DFT results

When a neutral Sb vacancy (next to 1 Cd and 3 Sn) in CdSnSb2 (R3m) (28-atom cell) is calculated with PBE, the D(E) averaged from about 0.4 eV below to about 0.4 eV above EF is 0.340 states/eV per atom.
When neutral O at an interstitial site in hexagonal NbWS2Se2 (P-6m2, no. 187) (24-atom cell) is calculated with LDA (remark: doubtful), the D(E) averaged from about 0.4 eV below to about 0.4 eV above EF is 0.469 states/eV per atom.
We ran GFN1-xTB (tight binding) on Mo substituting for W (site 3 of 3) in NbW3Se8 (Pmm2) (1 in 6) and found that its D(E) averaged from about 0.4 eV below to about 0.4 eV above EF is 0.306 states/eV per atom.
When a H atom occupying a C lattice site in cubic Si4GeC3 (P-43m, no. 215) (16.7% H) is calculated with LDA, the D(E) averaged from about 0.4 eV below to about 0.4 eV above EF is 0.128 states/eV per atom.
We ran PBEsol on tetragonal Ir5Sn7 (I4mm, no. 107) (remark: doubtful) and found that its D(E) averaged from about 0.4 eV below to about 0.4 eV above EF is 0.372 states/eV per atom.
When a neutral H interstitial in Au (Fm-3m) (27-atom cell) is calculated with PBE (remark: doubtful), the D(E) averaged from about 0.4 eV below to about 0.4 eV above EF is 0.293 states/eV per atom.
When a neutral C vacancy (site 2 of 3) in Ti8C5 (R-3m) (26-atom cell) is calculated with PBE, the D(E) averaged from about 0.4 eV below to about 0.4 eV above EF is 0.517 states/eV per atom.
We ran r2SCAN+rVV10 on a neutral Hf vacancy (site 1 of 3) in Hf3NbS8 (P2/m) (24-atom cell) and found that its D(E) averaged from about 0.4 eV below to about 0.4 eV above EF is 0.522 states/eV per atom.
When monoclinic Zn3Al5 (P2/m, no. 10) is calculated with r²SCAN, the D(E) averaged from about 0.4 eV below to about 0.4 eV above EF is 0.300 states/eV per atom.
We ran r²SCAN on orthorhombic Co2Ni2Si7Ge (Fmm2, no. 42) and found that its D(E) averaged from about 0.4 eV below to about 0.4 eV above EF is 0.190 states/eV per atom.
We ran PBE on a W atom occupying a Zr lattice site in orthorhombic HfZrAl (Ima2, no. 46) (25% W) and found that its D(E) averaged from about 0.4 eV below to about 0.4 eV above EF is 0.752 states/eV per atom.
We ran rSCAN on In substituting for Al in Co3RhAl4 (Im-3m) (1 in 16) (remark: doubtful) and found that its D(E) averaged from about 0.4 eV below to about 0.4 eV above EF is 0.395 states/eV per atom.
We ran optB88-vdW on Hf3TiN4 (R-3m) and found that its D(E) averaged from about 0.4 eV below to about 0.4 eV above EF is 0.341 states/eV per atom.
When a Bi atom occupying a Mo lattice site in Chevrel-phase BaMo6S8 (8.33% Bi) is calculated with r²SCAN, the D(E) averaged from about 0.4 eV below to about 0.4 eV above EF is 0.314 states/eV per atom.
We ran optB88-vdW on a W atom occupying a Mo lattice site in orthorhombic MoGeSi (Cmcm, no. 63) (25% W) and found that its D(E) averaged from about 0.4 eV below to about 0.4 eV above EF is 0.194 states/eV per atom.
When orthorhombic Ti5VO10 (Amm2, no. 38) is calculated with vdW-DF-C09, the D(E) averaged from about 0.4 eV below to about 0.4 eV above EF is 0.580 states/eV per atom, the spin polarization near the Fermi level is 51.96 % and the maximum spin magnetic moment on a single atom is 1.944 μ_B.
We ran PBE+D3 on BaSrCd2 (Fm-3m) and found that its D(E) averaged from about 0.4 eV below to about 0.4 eV above EF is 0.774 states/eV per atom, its highest zone-center phonon frequency of the computed cell is 95.69 cm^-1 and its energy relative to the composition-weighted average of SrCd and BaCd in their Pm-3m forms is 2.829 meV per atom.
When a B atom occupying a N lattice site (next to 3 Ti and 3 Zr) in rhombohedral ZrTiN2 (R-3m, no. 166) (1 in 16) is calculated with LDA, the D(E) averaged from about 0.4 eV below to about 0.4 eV above EF is 0.337 states/eV per atom.
We ran r²SCAN on monoclinic Pt2CoNiGa3Al3 (Pm, no. 6) and found that its D(E) averaged from about 0.4 eV below to about 0.4 eV above EF is 0.327 states/eV per atom.
When a neutral Co-on-Si antisite in fluorite-type CoSi2 (Fm-3m) (48-atom cell) is calculated with r²SCAN, the D(E) averaged from about 0.4 eV below to about 0.4 eV above EF is 0.370 states/eV per atom, the spin polarization near the Fermi level is -1.80 %, the cell spin magnetic moment is 2.548 μ_B and the maximum spin magnetic moment on a single atom is 1.819 μ_B.
When Zn substituting for In (4-fold site) in TlIn3SbBi3 (Amm2) (8.33% Zn) is calculated with r²SCAN, the D(E) averaged from about 0.4 eV below to about 0.4 eV above EF is 0.373 states/eV per atom.
We ran WC on an isolated sheet of BiSbTa2Se8 and found that its D(E) averaged from about 0.4 eV below to about 0.4 eV above EF is 0.290 states/eV per atom.
When rhombohedral LaFeO3 is calculated with r²SCAN, the D(E) averaged from about 0.4 eV below to about 0.4 eV above EF is 0.177 states/eV per atom, the spin polarization near the Fermi level is -14.48 % and the maximum spin magnetic moment on a single atom is 3.906 μ_B. Experiment gives LaFeO3 (orthorhombic perovskite, Pnma) an ordered moment of 4.6 μB (for Fe).
When rhombohedral CoNiSi4 (R-3m, no. 166) is calculated with PW91, the D(E) averaged from about 0.4 eV below to about 0.4 eV above EF is 0.219 states/eV per atom.
We ran LDA on rhombohedral Ti3Mo3Co7 (R3m, no. 160) and found that its D(E) averaged from about 0.4 eV below to about 0.4 eV above EF is 1.348 states/eV per atom.
When trigonal Nb2S3Se (P3m1, no. 156) is calculated with GFN1-xTB (tight binding), the D(E) averaged from about 0.4 eV below to about 0.4 eV above EF is 0.976 states/eV per atom.
When a neutral missing Cs atom in tetragonal CsO2 (I4/mmm, no. 139) (under -2% of biaxial strain in the (001) plane, 24-atom cell) is calculated with r2SCAN+SOC, the D(E) averaged from about 0.4 eV below to about 0.4 eV above EF is 1.475 states/eV per atom.
When cubic NaZn13 (Fm-3c, no. 226) is calculated with PBEsol, the D(E) averaged from about 0.4 eV below to about 0.4 eV above EF is 0.156 states/eV per atom.
We ran revPBE on a Si atom occupying a Ga lattice site in tetragonal Ta3Ga2 (P4/mbm, no. 127) (25% Si) and found that its D(E) averaged from about 0.4 eV below to about 0.4 eV above EF is 0.321 states/eV per atom.
We ran PBE on tetragonal Pt5Rh3 (I4/mmm, no. 139) and found that its D(E) averaged from about 0.4 eV below to about 0.4 eV above EF is 1.552 states/eV per atom.
We ran r²SCAN on an In atom occupying a Ru lattice site in cubic RuTe2 (25% In) and found that its D(E) averaged from about 0.4 eV below to about 0.4 eV above EF is 0.411 states/eV per atom.
We ran PBEsol on orthorhombic Si4CGe3 (Amm2, no. 38) and found that its D(E) averaged from about 0.4 eV below to about 0.4 eV above EF is 0.147 states/eV per atom.